With HSE06, of the electrons alone, at long wavelengths, we obtain for MgO2Zn (Pmc2_1, No. 26) a birefringence δ of 0.024 and a refr. index of 1.781.

Calculations on Lu2MoO6 (C2/c, No. 15) with hybrid DFT (HSE06) yield an enthalpy of formation of -2.96 eV atom⁻¹.

With r2SCANh, we obtain for monoclinic Cu2SiS3 (Cc) (remark: without LO-TO splitting) a highest optical phonon frequency at Γ of 568 cm⁻¹.

Calculations on O6PdSrTe (P312, No. 149) with hybrid DFT (HSE06) yield a calculated direct gap Eg^dir of 3.50 eV.

With DFT (r2SCAN), we obtain for Cr2O6U (P-31m, No. 162) a V/N of 11.1 Å^3/atom. In experiments on Cr2O6U (P-31m), the volume is 11.07 Å³/atom (diffraction).

With Boltzmann equation in the hybrid HSE06, we obtain for Li2Se3Sn (Cc, No. 9) a κC/(κP + κC) at 300 K (phonon BTE, HSE06) of 3.00 %, a ratio of largest to smallest principal lattice thermal conductivity at 300 K from the phonon Boltzmann equation at the HSE06 level of 1.59, a lattice contribution to the thermal conductivity at 300 K, minimized over direction (Boltzmann equation, HSE06 hybrid functional) of 2.53 W/(m K), a mean relative phonon linewidth at 300 K (BTE, HSE06) of 1.89 % and an average lattice thermal conductivity at 300 K (HSE06) of 3.06 W/(m K).

Calculations on AsCs2HgI6 (Fm-3m, No. 225) with r2SCAN+rVV10 yield a current spin polarisation (positive for majority spin) of 0.00 %, an RMS Fermi velocity vF,rms of 7.44 10⁵ m/s, a smallest unscreened plasma frequency for any polarisation direction of 2.72 eV, a resistivity–mean free path product of 52.1 10⁻¹⁶ Ω m², a resistivity × electron MFP, best axis of 52.1 10⁻¹⁶ Ω m² and a resistivity–mean free path product along the least favorable axis of 52.1 10⁻¹⁶ Ω m².

With Meep, on r2SCAN+rVV10, we obtain for Al3Fe7 (C2/m, No. 12) an extinction ratio of the wire grid at 365 nm of 24.9 dB and a pass-axis transmittance of the wire grid at 365 nm of 66 %.

With DFT (r2SCAN), we obtain for As3CsSi3 (Pbam, No. 55) a V/N of 28.0 Å^3/atom.

With the Bethe-Salpeter equation for an X-ray absorption spectrum (on r2SCAN's bands), we obtain for Sc3AlO6 (R-3) (element: O, site: O2) a BSE absorption cross-section at the first O K-edge peak of 1.61 Mb.

With Boltzmann equation in the hybrid HSE06, we obtain for MgCdTe2 (P-4m2) a κC/(κP + κC) at 300 K (phonon BTE, HSE06) of 0.65 %, a ratio of largest to smallest principal lattice thermal conductivity at 300 K from the phonon Boltzmann equation at the HSE06 level of 1.17, a lattice contribution to the thermal conductivity at 300 K, minimized over direction (Boltzmann equation, HSE06 hybrid functional) of 5.69 W/(m K), a mean relative phonon linewidth at 300 K (BTE, HSE06) of 1.10 % and an average lattice thermal conductivity at 300 K (HSE06) of 6.35 W/(m K).

With Boltzmann equation in r2SCAN, we obtain for BeCd3Te4 (P-43m, No. 215) a fraction of the phonon thermal conductivity carried by interband tunneling at 300 K (r2SCAN BTE) of 1.99 %, a lattice thermal conductivity anisotropy ratio κ_max/κ_min at 300 K (BTE, r2SCAN) of 1.00, a κ_lat along the lowest-conductivity axis (T = 300 K, r²SCAN) of 4.71 W/(m K), a ⟨Γ/ω⟩ (phonon BTE, r2SCAN, 300 K) of 1.20 % and a Tr(κL)/3 at 300 K from DFT (r2SCAN) and the Boltzmann transport equation of 4.71 W/(m K).

Calculations on FeO4Pt (Cmmm, No. 65) with r2SCAN+U yield a highest magnetic moment on any atom of 3.86 μB, a saturation magnetic polarisation Js of 0.00 T, a magnitude of the spin polarisation of the Fermi-level density of states of 0.00 % and a lowest energy among non-FM spin configurations, referenced to FM of -15 meV per magnetic atom.

Calculations on SiSe (silicon monoselenide) (Cmc2_1, No. 36) with HSE06, with r2SCAN's spin-orbit correction yield a calculated absorber energy bandgap (Eg) in the photodiode of 1.00 eV.

Calculations on LaInO3 (lanthanum indate) (P6_3cm, No. 185) with AMSET without the carriers' screening of phonons (r2SCAN's bands fitted to HSE06's, with spin-orbit coupling) yield a ratio of POP to total scattering rate for electrons in the pristine crystal at T = 900 K of 99 %, an n-type power factor anisotropy at 900 K (AMSET, best-axis peak over worst-axis value at the same doping) of 1.4, a peak n-type thermoelectric power factor S²σ at 900 K along the most favorable axis, from AMSET of 2.7 μW/(cm K²), an n-type electrical conductivity from AMSET at a carrier density of 10¹⁹ cm⁻³ and T = 900 K of 13 S/cm and a μe (n = 10¹⁹ cm⁻³, 900 K, AMSET) of 8 cm²/Vs.

Calculations on ilmenite-type zinc metatitanate with DFT (r2SCAN) yield a density of 5.20 g/cm³, a formation energy with respect to competing phases of 9 meV per atom and an E_coh of 5.59 eV atom⁻¹. Experimentally, it has a density of 5.12 g/cm³ (298 K).